Crystal & Symmetry & Case & Theory & Remark & Maximum zone-center phonon frequency (no LO-TO splitting) [cm⁻¹] & experimental value \\
\hline
B2 NiAl & Pm-3m & +1.5% biaxial strain in the (001) plane & DFT (r2SCAN) & without LO-TO splitting & 305 & - \\
tetragonal SrAl$_{2}$TiO$_{6}$ & P4/mmm & - & rigid-ion Morse (force field) & without LO-TO splitting & 858 & - \\
CsLiCrO4 & F-43m & - & DFT (r2SCAN) & without LO-TO splitting & 957 & - \\
WCrO6 & P4/mmm & - & DFT-PBEsol & without LO-TO splitting & 885 & - \\
hexagonal CsSr$_{2}$AsI$_{2}$ & P$\bar{6}$m2 & - & DFT-PBEsol & without LO-TO splitting & 167 & - \\
tetragonal Mn$_{6}$Cu$_{2}$CO & P4/mmm & - & MACE-MPA-0 (machine-learned potential) & without LO-TO splitting & 582 & - \\
hexagonal La2O3 & P-3m1 & - & DFT-PBE & without LO-TO splitting & 426 & highest zone-centre phonon = 408 cm⁻¹ (single crystal, Raman spectroscopy) \\
tetragonal BaTiO$_{3}$ & P4mm & -2% uniaxial strain parallel to [100] & rigid-ion Morse (force field) & doubtful; without LO-TO splitting & 660 & unstrained BaTiO3 (P4mm): highest zone-centre phonon = 515 cm⁻¹ (single crystal, Raman) \\
hexagonal Be$_{3}$La$_{2}$P$_{4}$ & P$\bar{6}$m2 & (0001)-plane biaxial strain: -0.75% & AM05 & without LO-TO splitting & 734 & - \\
trigonal ZrWHfC$_{3}$ & P3m1 & - & PET-OMAD-S (machine-learned potential) & without LO-TO splitting & 678 & - \\
rhombohedral ZnSiN$_{2}$ & R3m & (0001)-plane biaxial strain: -1.2% & DFT (LDA) & without LO-TO splitting & 1035 & - \\
CdLiBi & P4/nmm & - & rev-vdW-DF2 & without LO-TO splitting & 304 & - \\
orthorhombic ZrTi$_{2}$VC$_{4}$ & Pmmm & - & GFN1-xTB (tight binding) & without LO-TO splitting & 776 & - \\
orthorhombic SiO$_{2}$ & Pna2$_{1}$ & +1.6% uniaxial deformation along [001], cell otherwise fixed & MACE-MPA-0 (machine-learned potential) & without LO-TO splitting & 1161 & unstrained SiO2 (P42/mnm): highest zone-centre phonon = 966.2 cm⁻¹ (Raman) \\
Zn2AsBr & R3m & +2.25% shear strain between [0001] and [1-100] & DFT (LDA) & without LO-TO splitting & 269 & - \\
orthorhombic TiWAl$_{4}$ & Amm2 & - & EAM (force field) & without LO-TO splitting & 283 & - \\
chalcopyrite ZnSnP2 & I-42d & - & MACE-MPA-0 (machine-learned potential) & without LO-TO splitting & 324 & - \\
trigonal GaAlN$_{2}$ & P3m1 & - & PBE+D3(BJ) & without LO-TO splitting & 704 & - \\
trigonal Zn$_{2}$SSe & P3m1 & -1.5% uniaxial strain parallel to [11$\bar{2}$0] & DFT-PBE & without LO-TO splitting & 286 & - \\
cubic MgCa$_{2}$TeO$_{6}$ & Fm$\bar{3}$m & - & SevenNet-l3i5 (machine-learned potential) & without LO-TO splitting & 822 & - \\
hexagonal HfMoN$_{2}$ & P$\bar{6}$m2 & (0001)-plane biaxial strain: -3% & PET-OMAD-S (machine-learned potential) & without LO-TO splitting & 665 & - \\
tetragonal PbPt$_{2}$S$_{2}$Te & P$\bar{4}$m2 & - & PET-OMAD-S (machine-learned potential) & without LO-TO splitting & 443 & - \\
orthorhombic MgZnO$_{2}$ & Pmn2$_{1}$ & at p = 5 GPa & DFT-PBEsol & without LO-TO splitting & 575 & - \\
Ga2Ni2TaSc & #26 & - & MACE-MPA-0 (machine-learned potential) & without LO-TO splitting & 262 & - \\
orthorhombic ScNbSi$_{2}$ & Pmn2$_{1}$ & (010)-plane biaxial strain: -1.2% & DFT-PBEsol & without LO-TO splitting & 442 & - \\
orthorhombic HfTiZr$_{2}$O$_{8}$ & Immm & keeping the HfTiGe$_{2}$O$_{8}$ lattice & DFT-PBE & without LO-TO splitting & 922 & - \\
orthorhombic GeSi$_{2}$ & Imma & at p = 3 GPa & DFT (LDA) & without LO-TO splitting & 523 & - \\
FeZnO2 & P-6m2 & - & vdW-DF-cx & not the ground state; without LO-TO splitting & 446 & - \\
orthorhombic TiW & Cmmm & +3.6% uniaxial strain parallel to [001] & EAM (force field) & without LO-TO splitting & 253 & - \\
rhombohedral Zn$_{3}$InScO$_{6}$ & R3m & - & MACE-MPA-0 (machine-learned potential) & without LO-TO splitting & 609 & - \\
cubic LaAlO$_{3}$ & - & - & DFT-PBEsol & without LO-TO splitting & 680 & - \\
In2S2Te & I4/mmm & - & PET-MAD-S 1.6 (machine-learned potential) & without LO-TO splitting & 260 & - \\